{"compound": "rhombohedral NaYZr₂N₄", "space_group": "R3̄m", "method": "DFT-PBEsol", "net magnetic moment μ [μ_B/atom]": 0.00}
{"compound": "AlB2-type NbB₂", "method": "DFT (r2SCAN)", "net magnetic moment μ [μ_B/atom]": 0.00}
{"compound": "trigonal Hf₄Ti₃In₂PbB₆N₂", "space_group": "P3m1", "method": "DFT (r2SCAN)", "B0 [GPa]": 121}
{"compound": "VFeB6", "space_group": "Pmn21", "method": "DFT (r2SCAN)", "ρ [g/cm3]": 4.82, "energy above the convex hull of competing phases [meV per atom]": 30, "cohesive energy of the solid [eV atom⁻¹]": 6.14, "N(EF) [per eV per atom]": 0.19}
{"compound": "Nb3Co2NiSi3", "space_group": "Pnma", "method": "DFT (r2SCAN)", "atomic volume [Å³/atom]": 13.2}
{"compound": "hexagonal Pt₂ZrIn", "space_group": "P6₃/mmc", "method": "DFT (r2SCAN)", "atomic volume [Å³/atom]": 18.7}
{"compound": "rhombohedral Pd₆Pt₁₉Cu₇", "space_group": "R32", "method": "DFT (r2SCAN)", "ρ [g/cm3]": 17.15, "cohesive energy of the solid [eV atom⁻¹]": 5.08, "N(EF) [per eV per atom]": 1.149}
{"compound": "tetragonal Ba₂PdC₄", "space_group": "I4/mmm", "method": "DFT (r2SCAN)", "atomic volume [Å³/atom]": 22.4}
{"compound": "orthorhombic ordered InI₀.₅Br₀.₅", "space_group": "Amm2", "method": "HSE06 with spin-orbit coupling", "Eg,dir − Eg (HSE06+SOC) [eV]": 0.28, "HSE06 band gap reduction due to spin-orbit coupling [eV]": 0.10}
{"compound": "monoclinic As₄S₄", "space_group": "C2/c", "experiment": "As4S4 (P21/c): band gap = 2.4 eV (single crystal, photoconductivity threshold)", "method": "hybrid DFT (HSE06)", "calculated band-gap energy [eV]": 2.37}
{"compound": "monoclinic Ca₂P₂O₇·H₂O", "space_group": "P2₁/c", "method": "hybrid DFT (HSE06)", "calculated min. direct gap [eV]": 7.16}
{"compound": "Rb5Ti24Cl29", "space_group": "C2/m", "method": "r²SCAN+rVV10", "atomic volume [Å³/atom]": 21.8}